{"formula": "La2SiN2S2", "sg": "P21", "xc": "r²SCAN+rVV10", "mean atomic volume [Å^3/atom]": 20.8}
{"formula": "Y4MnCoSi4", "sg": "P21/m", "xc": "r2SCAN", "mean atomic volume [Å^3/atom]": 19.6}
{"formula": "Nb5N4 (niobium nitride)", "sg": "Cm", "xc": "r2SCAN", "mean atomic volume [Å^3/atom]": 11.7}
{"formula": "La-Nd-Co compound LaNdCo2", "sg": "R3m", "xc": "r2SCAN", "mean atomic volume [Å^3/atom]": 25.6}
{"formula": "La-Gd-Th-Pu compound La5GdTh8Pu", "sg": "P3m1", "xc": "r2SCAN", "mean atomic volume [Å^3/atom]": 33.5}
{"formula": "Fe7Te2I10", "sg": "C2/m", "xc": "r²SCAN+U+rVV10", "mean atomic volume [Å^3/atom]": 34.6}
{"formula": "Au2GeMoO6", "sg": "P-1", "xc": "r2SCAN", "mean atomic volume [Å^3/atom]": 14.6}
{"formula": "germanium disulphide (GeS2)", "sg": "Fd-3m", "measured": "GeS2 (I-42d): volume = 22.88 Å³/atom (diffraction)", "xc": "r²SCAN+rVV10", "mean atomic volume [Å^3/atom]": 19.3}